First-principles data

At the r2SCAN+rVV10 level, B1 RbCl (remark: without LO-TO splitting) shows a highest zone-center phonon frequency of 127 cm⁻¹. Experiment gives RbCl (Fm-3m) a highest zone-centre phonon of 118 cm⁻¹ (film, far-infrared transmission).
At the r2SCAN+D4 level, pyrochlore Y2Ti2O7 (space group Fd-3m) (remark: without LO-TO splitting) shows a highest zone-center phonon frequency of 791 cm⁻¹.
According to rVV10, hexagonal CdSe (remark: without LO-TO splitting) has a highest zone-center phonon frequency of 176 cm⁻¹.
According to RPBE, Li3NiCoMnO6 (space group C2) (remark: without LO-TO splitting) has a highest zone-center phonon frequency of 551 cm⁻¹.
According to PBE+D3, schafarzikite (FeSb2O4) (remark: D3 may have made this false; without LO-TO splitting) has a highest zone-center phonon frequency of 686 cm⁻¹. Experimentally, it has a highest zone-centre phonon of 709 cm⁻¹ (polarised Raman).
At the r2SCAN+U+rVV10, harmonic level, CrBr3 (space group R-3, no. 148) (remark: without LO-TO splitting) shows a highest zone-center phonon frequency of 306 cm⁻¹. When it is measured, the highest zone-centre phonon is 278 cm⁻¹ (rhombohedral BiI3 type, single crystal, Raman spectroscopy).
At the r2SCAN+D4 level, hexagonal MgB2 (remark: without LO-TO splitting) shows a highest zone-center phonon frequency of 714 cm⁻¹.
According to r2SCAN+rVV10, perovskite KMgF3 (space group Pm-3m) (remark: without LO-TO splitting) has a highest zone-center phonon frequency of 491 cm⁻¹. As measured, KMgF3 (Pm-3m) has a highest zone-centre phonon of 457 cm⁻¹ (at room temperature, by far-infrared reflectivity, on a single crystal).
According to r2SCAN+D4, ferroelectric Nb2Bi2SrO9 (remark: without LO-TO splitting) has a highest zone-center phonon frequency of 891 cm⁻¹.
According to optB86b-vdW, ZnCr2O4 (space group Fd-3m) (remark: without LO-TO splitting) has a highest zone-center phonon frequency of 662 cm⁻¹. Experiment gives it a highest zone-centre phonon of 688 cm⁻¹ (cubic spinel, single crystal, 300 K, Raman scattering).
According to rVV10, CrCuO2 (space group R-3m, no. 166) (remark: without LO-TO splitting) has a highest zone-center phonon frequency of 654 cm⁻¹. Measurements on it find a highest zone-centre phonon of 703 cm⁻¹ (3-layer polytype, powder, Raman).
According to B3LYP, ZrS3 (space group P21/m, no. 11) (remark: it relaxed far from the starting structure; without LO-TO splitting) has a highest zone-center phonon frequency of 536 cm⁻¹. When it is measured, the highest zone-centre phonon is 527 cm⁻¹ (298 K, Ag mode, Raman).
At the optB86b-vdW level, CdSiP2 (space group I-42d, no. 122) (remark: without LO-TO splitting) shows a highest zone-center phonon frequency of 467 cm⁻¹.
According to B3LYP, xenotime YPO4 (remark: without LO-TO splitting) has a highest zone-center phonon frequency of 1046 cm⁻¹. In experiments on YPO4 (I41/amd), the highest zone-centre phonon is 1056 cm⁻¹ (295 K, micro-Raman).
According to HSEsol, sulvanite VCu3S4 (remark: without LO-TO splitting) has a highest zone-center phonon frequency of 473 cm⁻¹.
At the rev-vdW-DF2 level, 1T-VSe2 (space group P-3m1) (remark: without LO-TO splitting) shows a highest zone-center phonon frequency of 336 cm⁻¹.
According to vdW-DF3-opt2, CdCl2 (space group R-3m, no. 166) (remark: without LO-TO splitting) has a highest zone-center phonon frequency of 224 cm⁻¹.
According to MS2, B1 CdO (remark: without LO-TO splitting) has a highest zone-center phonon frequency of 262 cm⁻¹. When it is measured, the highest zone-centre phonon is 262 cm⁻¹ (rocksalt, infrared measurements).
According to r2SCANh, HgCr2S4 (space group Fd-3m) (remark: without LO-TO splitting) has a highest zone-center phonon frequency of 390 cm⁻¹.
At the PET-OMat, harmonic, on a structure that the potential relaxed and DFT didn't level, zinc blende InP (remark: without LO-TO splitting) shows a highest zone-center phonon frequency of 284 cm⁻¹. Measurements on it find a highest zone-centre phonon of 306.9 cm⁻¹ (zinc blende (B3), confocal micro-Raman).
At the rVV10 level, GdK3F6 (space group P21/c, no. 14) (remark: without LO-TO splitting) shows a highest zone-center phonon frequency of 449 cm⁻¹.
At the DFT (PBE) level, chalcopyrite AgGaS2 (space group I-42d) (remark: without LO-TO splitting) shows a highest zone-center phonon frequency of 334 cm⁻¹. As measured, it has a highest zone-centre phonon of 368 cm⁻¹ (a transverse E mode).
According to SCAN, α-CaF2 (remark: without LO-TO splitting) has a highest zone-center phonon frequency of 333 cm⁻¹. In experiments on it, the highest zone-centre phonon is 320 cm⁻¹ (fluorite, Raman spectroscopy).
At the DFT-LDA level, vacancy-ordered double perovskite SnCs2I6 (remark: without LO-TO splitting) shows a highest zone-center phonon frequency of 162 cm⁻¹.